Task: estimate the PET-OMat-S (machine-learned potential) result for Ru4GeP in P4mm.
Answer: incompressibility 225 GPa

Task: estimate the DFT (PBE) result for SiGeO4 in P21 (+1.5% biaxial strain in the (001) plane).
Answer: maximum distance from Si to its first-shell neighbors 1.639 Å and lattice strain perpendicular to the (001) planes -0.691 %

Q: What does DFT (PBE) give for Li2TaVO6 in R3 (+2% axial strain in the [0001] direction) (remark: doubtful)?
A: The conduction-band effective mass is 2.70 m0.

Q: What does revPBE give for a sheet of HAlO2?
A: The EA is 1.07 eV.

Q: What does PET-OMat-S (machine-learned potential) give for PdNi3Ge2Si2 in Pm ((001)-plane biaxial strain: -1.5%)?
A: The strain energy Es is 3.882 meV atom⁻¹ and the average in-plane normal stress (+ tensile, − compressive) is -3.090 GPa.

Task: estimate the DFT (PBEsol) result for Pb3Si5 in Pmm2 (+1% axial strain in the [100] direction).
Answer: volume per atom 26.6 A^3/atom

Q: What does rev-vdW-DF2 give for WHfMo2S8 in P-6m2?
A: The volume per atom is 18.8 A^3/atom.

Task: estimate the DFT-LDA result for HfNbSn2S8 in Cm.
Answer: electronic density of states near the Fermi level (within about 0.4 eV) 0.230 states/eV per atom

Task: estimate the DFT (r2SCAN) result for LuScAlN3 in Imm2 (remark: doubtful).
Answer: conduction-band effective mass 0.29 m0

Q: What does PET-MAD-S 1.6 (machine-learned potential) give for Ga4AlBi5 in I-4 (remark: without LO-TO splitting)?
A: The top zone-centre optical mode is 270 cm^-1.

Q: What does rev-vdW-DF2 give for LaRhSn3 in I4mm?
A: The volume per atom is 26.2 A^3/atom.

Task: estimate the PET-OMat-S (machine-learned potential) result for scandium aluminate in R3c.
Answer: volume per atom 10.0 A^3/atom
Measurements on ScAlO3 (Pnma) find a volume of 9.30 Å³/atom (diffraction).

Q: What does LAK give for Sn2SiGeO8 in Pmmn (remark: doubtful: it includes the strain energy of another functional's geometry)?
A: The E − E(Imm2 ordering) is -2.115 meV atom⁻¹.

Task: estimate the DFT (PBEsol) result for NiCo2Te4 in Fd-3m (remark: without LO-TO splitting).
Answer: top zone-centre optical mode 251 cm^-1

Task: estimate the PBE0@PBE result for In2GaAlO6 in P-6m2 ((0001)-plane biaxial strain: +0.5%).
Answer: calculated smallest direct gap 4.133 eV

Task: estimate the MACE-MPA-0 (machine-learned potential) result for YInAl2O6 in R32.
Answer: C11 -121.7 GPa, C12 621.7 GPa, C13 75.18 GPa, C33 295.4 GPa and C44 86.47 GPa

Q: What does PET-OMat-S (machine-learned potential) give for Rb2MnF4 in I4/mmm (+0.75% biaxial strain in the (001) plane)?
A: The strain energy Es is 0.472 meV atom⁻¹ and the average in-plane normal stress (+ tensile, − compressive) is 0.532 GPa.

Task: estimate the DFT (PBE) result for MgNb2O6 in P42/mnm (remark: doubtful: it includes the strain energy of another functional's geometry).
Answer: formation enthalpy -2.64 eV/atom
Experiment gives MgNb2O6 (Pbcn) a formation enthalpy of -2576 kJ/mol (powder, DSC heat of reaction of MgO with Nb2O5).

Q: What does r2SCAN+D4 give for potassium chloride in Fm-3m (using the RbCl cell parameters)?
A: The calculated smallest direct gap is 5.376 eV.
In the lab, unstrained KCl (rock-salt, Fm-3m) shows a band gap of 8.5 eV (approximate).

Q: What does DFT (PBEsol) give for PbSiGe2 in Ima2 (ordered Ima2 structure)?
A: The theoretical density is 6.077 g/cm3, the ⟨dNN⟩ is 2.488 Å, the lattice constant a is 8.368 Å, the b-axis length is 8.426 Å and the unit cell dimension c is 11.80 Å.

Q: What does DFT (PBEsol) give for PtNi7Ge7Si in Cm?
A: The electronic density of states near the Fermi level (within about 0.4 eV) is 0.305 states/eV per atom.

Q: What does DFT (PBEsol) give for ordered Mg0.5Zn0.5O in Cm?
A: The lattice constant a is 11.76 Å, the b-axis length is 3.269 Å, the unit cell dimension c is 7.621 Å, the theoretical density is 4.261 g/cm3, the ⟨dNN⟩ is 1.969 Å and the conventional unit cell angle β is 103.9 degrees.

Task: estimate the DFT (PBE) result for Lu4Cr3Ga16 in P4/mmm.
Answer: formation enthalpy -0.31 eV/atom

Task: estimate the DFT (PBE) result for TaWS2Se2 in P3m1 (remark: doubtful: it includes the strain energy of another functional's geometry).
Answer: formation enthalpy -0.81 eV/atom